Formula  Symmetry  System  Theory  Computed Eg [eV]  measured
Mg₂O₆SiSn  #9  -  r2SCAN  2.82  -
paraelectric LiO₃Ta  -  +4.5% biaxial strain parallel to (0001), zero out-of-plane strain  HSE06@PBE  4.85  unstrained LiO3Ta (near-stoichiometric ferroelectric LiO3Ta, R3c): optical gap 4.7 eV (UV-visible-NIR absorption)
NW₂  #141  same cell size and shape as Ti₂N  PBE  0.00  -
zeta′-Au₅Sn  -  -0.75% (0001) biaxial strain  PBE  0.00  unstrained Au5Sn (R32): band gap 0 eV (a metal, no gap)
TaTiRu3Co3  P4mm  -3% biaxial strain in the (001) plane  r2SCAN  0.00  -
AlB₃N₄  #44  -  LAK  3.15  -
ordered GeS₀.₅Se₀.₅  #1  -  HSE06@PBE  1.58  GeS0.5Se0.5 (alloy, Pnma): band gap 1.28 eV (optical absorption)
AlGa₂N₃  #44  uniaxially strained by +2% along [010], zero transverse strain  HSE06@PBE  3.58  AlGa2N3 (alloy, P63mc): band gap 4.09 eV (film, photoluminescence peak)
ordered SnS₀.₅Se₁.₅  #187  same cell size and shape as W₂SSe₃  HSEsol  0.00  -
Hf2WTaO8  Cmmm  -1% biaxial strain in the (001) plane  PBE  0.00  -
ordered Ga₀.₅Al₁.₅O₃  #146  -1.5% (0001) biaxial strain  HSE06@PBE  7.35  Ga0.5Al1.5O3 (alloy, R-3c): band gap 7.88 eV (film, XPS energy-loss onset)
Pd₃Sn  #59  -  PBE  0.00  -